Compound	Symmetry	System	Theory	Remark	Result	experimental value
ordered InTe0.25Se0.5S0.25	#160	neutral vacancy on the tellurium sublattice (V(Te)), 32-atom supercell, elemental reference states	MACE-MPA-0 (machine-learned potential)	doubtful: it includes the strain energy of another functional's geometry	E_form 1.29 eV	-
NaCd2Ga	F-43m	-	PBE+D3+SOC	-	atomic volume 21.8 Å³ per atom	-
(11-20)-oriented ordered CdS0.5Se0.5 surface	#160	4.2 Å thick film	PBEsol	-	E_vac − E_VBM 5.85 eV	-
(11-20)-oriented Si3C surface	#156	3.4 Å thick film	PBE+D3(BJ)	doubtful: it includes the strain energy of another functional's geometry	E_surf 0.82 J m⁻²	-
AlPN2	#12	-	rev-vdW-DF2	-	E_form -0.63 eV/atom	-
(110)-oriented Sc3Y2N5 surface	#139	7.0 Å thick film	r2SCAN	-	calculated band-gap energy 0.56 eV	-
1T-PtSe2	P-3m1	sheet, 2 layers	SevenNet-0 (machine-learned potential)	doubtful: it includes the strain energy of another functional's geometry	cleaving energy -0.19 J m⁻²	-
ordered Sc0.8Ga0.2N	#166	indium replacing gallium (In(Ga)), 1 out of 4	PBEsol	-	substitution energy 0.94 eV	-
MnP-type NiSi	Pnma	-	MACE-MPA-0 (machine-learned potential)	-	atomic volume 12.1 Å³ per atom	volume 12.10 Å³/atom (diffraction)
CrMoCN	P-6m2	(11-20) surface, 4.2 Å film	PBEsol	doubtful	E_surf 3.21 J m⁻²	-
BiSbSTe2	#12	2D form, number of layers: 2	PBE+D3(BJ)	-	cleaving energy 0.43 J m⁻²	-
Zr2YLaO7	#74	-	r2SCAN	-	atomic volume 13.8 Å³ per atom	-
HfTiCrN3	#107	-	PET-OMat-S (machine-learned potential)	-	bulk modulus B_0 240 GPa	-
NbTi5	#191	neutral niobium-on-titanium antisite (Nb(Ti)) (11-fold site), simulation box of 36 atoms	PBE	-	D(E) averaged from about 0.4 eV below to about 0.4 eV above E_F 1.329 states/eV per atom	-
(11-20)-oriented ordered FeSe0.5Te0.5 surface	#187	7.8 Å thick film	PBEsol	-	mean nearest-neighbour distance 2.410 Å; separation of the film's two opposite outermost atomic planes 8.427 Å; min. internuclear distance 2.341 Å	-
ordered Ba0.5Sr0.5NbO3	#123	neutral interstitial hydrogen (H(i)), simulation box of 30 atoms	r2SCAN	-	D(E) averaged from about 0.4 eV below to about 0.4 eV above E_F 0.245 states/eV per atom	-
FeLaBi2O6	#146	-	PBE	-	atomic volume 15.5 Å³ per atom	-
SiAl7	P4/mmm	Cd substituting for Si, 1 in 8	PBEsol	-	D(E) averaged from about 0.4 eV below to about 0.4 eV above E_F 0.407 states/eV per atom	-
BiSbO2Br2	-	sheet	PBEsol	-	Γ-point frequency of the computational cell's topmost phonon branch 527.6 cm^-1	-
1T-IrTe2	-	-	LDA	-	D(E) averaged from about 0.2 eV below to about 0.2 eV above E_F 0.550 states/eV per atom; average v_F 6.115 10⁵ m/s	-
MgZn5S6	Cm	Cu substituting for Zn (site 4 of 5), 1 in 15	PBE	-	length of lattice vector a 14.36 Å; b-axis lattice constant 3.863 Å; lattice parameter c 9.233 Å; avg. dopant–NN distance (4 neighbors) 2.318 Å; relative change in volume per atom -0.569 %	-
Ru2CoHf3B3	#38	-	PBEsol	-	E_form -0.76 eV/atom	-
SiO2	Cc	(010) surface, 13.2 Å film	SevenNet-l3i5 (machine-learned potential)	-	E_surf 1.73 J m⁻²	SiO2 (amorphous): mean surface energy 0.26 J/m² (296 K, total surface energy, anhydrous, heat of solution)
(100)-oriented orthorhombic ZnGeN2 surface	#33	5.4 Å thick film	PBEsol	-	E_vac − E_CBM 4.12 eV	-